DFT results

r2SCAN predicts that the (11-20) surface plane of V<sub>2</sub>O<sub>3</sub> (vanadium(III) oxide) in #148 (film 7.2 angstroms in thickness) (remark: doubtful: the gap is so narrow that the bands may be crossed or inverted) has a calculated band gap of 0.02 eV. In the lab, bulk V2O3 (C2/c) shows a band gap of 0.6 eV (at an unstated temperature).

r2SCAN gives the (001) surface of SbAlTe3 in P-1 (21.5 Å film) an ionization energy of 4.39 eV.

HSE06 gives TaNbO5 in Cm a calculated band gap of 4.39 eV.

GAM gives Ga<sub>Ge</sub> (9-fold site) in Zr<sub>5</sub>Ge<sub>3</sub> in #69 (1-in-12 replacement) (remark: doubtful: it includes the strain energy of another functional's geometry) a substitutional energy of 0.48 eV.

PBEsol+DMFT gives Sc<sub>3</sub>Rh<sub>2</sub>Al in #123 a largest paramagnetic-state d-shell local moment at long times of 0.054 Bohr magnetons and an instantaneous d-shell moment (maximum over sites) of 1.194 Bohr magnetons.

BEEF-vdW gives V<sub>2</sub>RhC(11-20) surface in #160 (film 5.7 angstroms in thickness) (remark: doubtful: it includes the strain energy of another functional's geometry) an E<sub>surf</sub> of 2.86 J/m^2.

r²SCAN+D3(BJ)+SOC predicts that Zr<sub>4</sub>RhGa(100) surface in #97 (film 9.9 angstroms in thickness) has a workfunction of 3.32 eV.

r2SCAN predicts that NiRu3Co4Si3Ge in Pm has an enthalpy of formation of -0.26 eV per atom.

r2SCAN predicts that K<sub>2</sub>Cu<sub>4</sub>Nb<sub>2</sub>TeSe<sub>7</sub> in #1 (dopants close together) has an energy of the pair relative to the two isolated defects of -0.016 eV.

HSE12s predicts that the (100) surface of U2W in I4/mmm (5.1 Å film) (remark: doubtful: it includes the strain energy of another functional's geometry) has an E<sub>surf</sub> of 2.29 J/m^2.

PBEsol predicts that CdZnS2 in Pmc21 has an enthalpy of formation of -0.73 eV per atom.

SevenNet-0 (machine-learned potential) predicts that Ti<sub>3</sub>VCo<sub>4</sub>(110) surface in #123 (film 6.2 angstroms in thickness) has an E<sub>surf</sub> of 1.42 J/m^2.

MS1 predicts that a neutral H interstitial in CsLiHgF6 in P312 (27-atom cell) (remark: doubtful: the cells may differ in a second way, such as a distortion that only some of them made, so their differences needn't come from the stated change) has a density of electronic states g(E) within roughly 0.4 eV on either side of the Fermi level of 0.384 states/eV per atom.

HSE06 predicts that the (11-20) surface of V2IrC in P63/mmc (7.1 Å film) has a workfunction of 4.14 eV.

PBEsol predicts that neutral Va<sub>Mo</sub> (site 2 of 3) in V<sub>3</sub>Mo<sub>5</sub>N<sub>8</sub> in #164 (simulation box of 32 atoms) has a density of electronic states g(E) within roughly 0.4 eV on either side of the Fermi level of 0.447 states/eV per atom.

HSE06 predicts that the (110) surface of Pd4AgO8 in C2/m (10.4 Å film) has a calculated band gap of 0.00 eV.

PBEsol gives neutral Vac<sub>Li</sub> (next to 4 Li and 4 Tl) in Li<sub>3</sub>Tl in #225 (supercell of 32 atoms, under lithium-rich conditions) an E<sub>form</sub> of 0.99 eV.

SevenNet-0 (machine-learned potential) gives ScPdAg in #63 a volume of 17.9 Å³/atom.

HSE06 gives Li<sub>5</sub>ReN<sub>4</sub> in #59 (remark: doubtful) a calculated direct band gap of 1.427 eV.

r2SCAN predicts that the (010) surface of CsRbO2Cl in Cm (9.7 Å film) has a workfunction of 4.10 eV.

r²SCAN+SOC predicts that CrB-type NdPt has a density of electronic states g(E) within roughly 0.2 eV on either side of the Fermi level of 0.874 states/eV per atom, a maximum atom-resolved spin moment of 2.806 Bohr magnetons and a largest orbital moment magnitude on any atom of 0.606 Bohr magnetons. As measured, it has an ordered moment of 2.34 μB (polycrystal, for Nd, 4.2 K, neutron diffraction).

r2SCAN predicts that Al<sub>Zn</sub> (site 1 of 3) in RhPd<sub>4</sub>Zn<sub>5</sub> in #123 (1-in-20 replacement) has an a-axis length of 3.055 Å, a cell length c of 14.77 Å, a mean distance between the dopant and its 8 nearest neighbours of 2.598 Å and a change in cell volume per atom of 0.108 %.

revPBE0 gives Pb<sub>Bi</sub> in FeBi<sub>2</sub>HfO<sub>6</sub> in #14 (1-in-8 replacement) (remark: doubtful: the result may owe much to the strain of another method's geometry) a calculated largest energy gap near the Fermi level of 1.000 eV and a calculated HOMO-LUMO energy gap ΔE<sub>HL</sub> of 1.000 eV.

TM gives K<sub>La</sub> in tetragonal lanthanum vanadate (1-in-6 replacement) (remark: doubtful) a total spin moment per cell of 1.999 Bohr magnetons and a maximum atom-resolved spin moment of 0.149 Bohr magnetons.

r2SCAN predicts that Ge<sub>N</sub> (site 2 of 3) in Ba<sub>2</sub>VN<sub>3</sub> in #64 (1-in-12 replacement) has a calculated largest energy gap near the Fermi level of 0.478 eV and a calculated HOMO-LUMO energy gap ΔE<sub>HL</sub> of 0.000 eV.

MACE-MPA-0 (machine-learned potential) gives As<sub>Te</sub> (next to 1 Mo and 2 Nb) in NbMo<sub>3</sub>Se<sub>6</sub>Te<sub>2</sub> in #1 (1-in-4 replacement) (remark: doubtful: it includes the strain energy of another functional's geometry) a substitutional energy of 0.60 eV.

r²SCAN+rVV10 gives neutral Al<sub>Pd</sub> in Sr<sub>2</sub>PdAl in #160 (28-atom simulation cell, with respect to the elemental phases) (remark: doubtful: it includes the strain energy of another functional's geometry) an E<sub>form</sub> of 1.09 eV.

PET-OMat-S (machine-learned potential) predicts that Ca<sub>Ba</sub> (site 2 of 2) in Ba<sub>3</sub>Sc<sub>2</sub>BiO<sub>9</sub> in #164 (1-in-6 replacement) has a substitutional energy of 0.31 eV.

HISS predicts that the (311) surface plane of Ag (silver) (film 15.9 angstroms in thickness) has a density of electronic states g(E) within roughly 0.2 eV on either side of the Fermi level of 0.232 states/eV per atom.

r²SCAN+SOC predicts that neutral Vac<sub>B</sub> (site 2 of 2) in Ta<sub>4</sub>B<sub>3</sub>Sn in #194 (48-atom simulation cell, with respect to the elemental phases) (remark: doubtful: it includes the strain energy of another functional's geometry) has an E<sub>form</sub> of 2.39 eV.

r²SCAN+D3(BJ) gives ScAlSe3 in Cmc21 an enthalpy of formation of -1.40 eV per atom.

HSEsol+SOC gives the (010) surface plane of LaNbO<sub>4</sub> (lanthanum niobate) in #13 (film 5.7 angstroms in thickness) a calculated band gap of 5.90 eV. When bulk LaNbO4 (monoclinic fergusonite, C2/c) is measured, the band gap is 4.35 eV (powder, UV-vis diffuse reflectance).